DFT results

| compound | symmetry | functional | remark | result | measured |
|---|---|---|---|---|---|
| ordered Ni2Si0.5Ge0.5 | No. 187 | WC | doubtful: it includes the strain energy of another functional's geometry | formation energy from the elements -0.4 eV/atom | - |
| wurtzite ZnO | P63mc | PBE+D3(BJ) | - | bulk elastic modulus 138 GPa | bulk modulus = 143 GPa |